Simulation summary

Q: What does HSE give for Au<sub>3</sub>Mg<sub>2</sub>RhZn<sub>10</sub> (No. 8) (remark: doubtful: it includes the strain energy of another functional's geometry)?
A: The E<sub>f</sub> is -0.2 eV atom⁻¹.

Task: estimate the optB88-vdW result for Al<sub>2</sub>Au<sub>2</sub>GeO<sub>6</sub> (No. 12) (at the lattice parameters of Ag<sub>2</sub>Al<sub>2</sub>GeO<sub>6</sub>).
Answer: density of states N(E) averaged over approximately E<sub>F</sub> ± 0.4 eV 0.148 states/eV per atom

Q: What does r²SCAN give for S<sub>8</sub>Ti<sub>7</sub>Zr (No. 187) (remark: doubtful: the average over energy may be far from the value at the Fermi level itself, and can even change the other way)?
A: The density of states N(E) averaged over approximately E<sub>F</sub> ± 0.4 eV is 0.258 states/eV per atom.

Task: estimate the r²SCAN result for HfNi<sub>2</sub>Si<sub>2</sub> (No. 139) (-0.75% strain applied along the [100] axis).
Answer: mean atomic volume 13 Å³ per atom

Q: What does HSE give for AsBrCl<sub>2</sub>Mn<sub>3</sub> (No. 6) ((010) in-plane biaxial strain of -1%)?
A: The maximum local spin moment is 4.544 μB.

Q: What does r²SCAN give for Ge<sub>3</sub>Se<sub>2</sub>Sn<sub>2</sub>Te<sub>3</sub> (No. 12)?
A: The calculated E<sub>g</sub> is 0.2 eV.

Q: What does r²SCAN give for Co<sub>2</sub>MnPt<sub>9</sub> (No. 123)?
A: The net magnetization is 0.9 μ_B/atom.

Q: What does HSE give for CdClS<sub>2</sub>Sb (No. 12)?
A: The θ<sub>D</sub>^el is 219.8 K.

Q: What does PET-OMat-S (machine-learned potential) give for CoMgPb (No. 129)?
A: The minimum optical phonon frequency ω<sub>min</sub> at the Γ point (imaginary modes negative) is 66.12 cm-1.

Task: estimate the SCAN0 result for Cs2BaSrTe2F2 (P4mm) (at 3 GPa).
Answer: calculated lowest direct bandgap 2.616 eV

Q: What does WC give for Np (neptunium) (No. 229)?
A: The density of states N(E) averaged over approximately E<sub>F</sub> ± 0.2 eV is 3.301 states/eV per atom and the Fermi-surface average of v<sub>F</sub> is 2.930 10⁵ m/s.

Q: What does PET-OMat-S (machine-learned potential) give for Hg<sub>3</sub>Mn<sub>4</sub>S<sub>3</sub>Te<sub>4</sub> (No. 160)?
A: The mean atomic volume is 30 Å³ per atom.

Q: What does SevenNet-l3i5 (machine-learned potential) give for B<sub>2</sub>Mn<sub>5</sub> (No. 15)?
A: The E<sub>f</sub> is -0.3 eV atom⁻¹.

Task: estimate the OFR2 result for AgHfIr (No. 63).
Answer: density of states N(E) averaged over approximately E<sub>F</sub> ± 0.2 eV 0.402 states/eV per atom

Q: What does GGA-PBEsol give for NiSi (Pmmn)?
A: The E<sub>f</sub> is -0.5 eV atom⁻¹.
In experiments on NiSi (Pnma), the formation enthalpy is -86.3 kJ/mol.

Task: estimate the GGA-PBEsol result for scheelite-type F<sub>4</sub>SrZn ((100) in-plane biaxial strain of +0.5%).
Answer: E<sub>onset</sub> (α = 10 μm⁻¹) 6.173 eV, reflectance at 589 nm 4.580 %, 589 nm refractive index 1.545, extinction coefficient at 589 nm 0.000, 193 nm refractive index 1.731 and extinction coefficient at 193 nm 0.178
Measurements on unstrained F4SrZn (I41/a) find a refractive index of 1.455 (at 589 nm, mean index of uniaxial crystal).

Task: estimate the HSE result for R-niobium pentoxide ((100) in-plane biaxial strain of -1.5%).
Answer: mean atomic volume 14 Å³ per atom
Measurements on unstrained Nb2O5 (C2/m) find a volume of 14.64 Å³/atom (diffraction).

Q: What does r2SCAN+D3(BJ) give for HfSe<sub>8</sub>Sn<sub>2</sub>Ti (No. 2) (remark: doubtful: the average over energy may be far from the value at the Fermi level itself, and can even change the other way)?
A: The density of states N(E) averaged over approximately E<sub>F</sub> ± 0.4 eV is 0.264 states/eV per atom.

Task: estimate the HSE06+D3 result for CO2 (Pnma).
Answer: Voigt–Reuss–Hill shear modulus 3.26 GPa, Hill-averaged Young's modulus 8.42 GPa and polycrystalline Poisson's ratio ν (Hill average) 0.293
When CO2 (Pa-3) is measured, the Poisson's ratio is 0.26 (80 K). When CO2 (solid, Pa-3) is measured, the Young's modulus is 13.12 GPa (80 K).

Task: estimate the rVV10 result for C<sub>4</sub>HAs<sub>5</sub> (No. 14).
Answer: E<sub>f</sub> 0.4 eV atom⁻¹

Q: What does PET-OMat-S (machine-learned potential) give for Y2AsTe (R-3m)?
A: The incompressibility is 67 GPa.

Q: What does DFT-LDA give for AlNb<sub>2</sub>Ru<sub>4</sub>Ti (No. 166) ((0001) in-plane biaxial strain of +2%)?
A: The density of states N(E) averaged over approximately E<sub>F</sub> ± 0.2 eV is 0.529 states/eV per atom.

Q: What does r²SCAN give for FeMgSc<sub>2</sub> (No. 123) ((001) in-plane biaxial strain of -1%)?
A: The out-of-plane strain normal to (001) is 1.012 %.

Q: What does SevenNet-l3i5 (machine-learned potential) give for Cu<sub>2</sub>HgS<sub>4</sub>Ti (No. 121) (+2.25% strain applied along the [100] axis)?
A: The strain energy is 0.841 meV atom⁻¹ and the longitudinal stress in uniaxial tension (+) or compression (−) is 0.601 GPa.

Q: What does DFT-LDA give for a sheet of Ge2SeTe (+1.5% uniaxial strain along a shortest lattice vector)?
A: The electron band mass is 0.09 mₑ.

Q: What does GGA-PBEsol give for O<sub>8</sub>Ru<sub>3</sub>V (No. 12) (at p = 5 GPa)?
A: The unit cell dimension a is 9.197 angstrom, the unit-cell parameter b is 5.581 angstrom, the c-axis length is 4.643 angstrom, the mass density is 6.720 g/cm3, the ⟨d<sub>NN</sub>⟩ is 1.892 angstrom and the V-site bond length averaged over the 6 nearest neighbours is 1.879 angstrom.

Q: What does HSE give for BiF<sub>5</sub>Ni (No. 15) (90° spin spiral)?
A: The calculated E<sub>g</sub> is 5.3 eV.

Q: What does MACE-MPA-0+D3(BJ) (machine-learned potential) give for LaLuS<sub>3</sub> (No. 62)?
A: The E<sub>f</sub> is -2.3 eV atom⁻¹.

Task: estimate the PET-MAD-S 1.6 (machine-learned potential) result for coesite (silica) (No. 15) (under biaxial strain of +1.6% in the (010) plane, other dimensions fixed).
Answer: strain energy 4.677 meV atom⁻¹ and average in-plane stress (tensile positive) 4.082 GPa

Task: estimate the PET-OMAD-S (machine-learned potential) result for Zr2MoSi2 (P4/mbm).
Answer: minimum optical phonon frequency ω<sub>min</sub> at the Γ point (imaginary modes negative) 98.37 cm-1

Q: What does HSE give for CoMo<sub>5</sub>Ti<sub>2</sub> (No. 47) (+3% strain applied along the [100] axis)?
A: The calculated E<sub>g</sub> is 0.0 eV.

Task: estimate the WC result for fluorite-type nickel disilicide.
Answer: minimum optical phonon frequency ω<sub>min</sub> at the Γ point (imaginary modes negative) 312.4 cm-1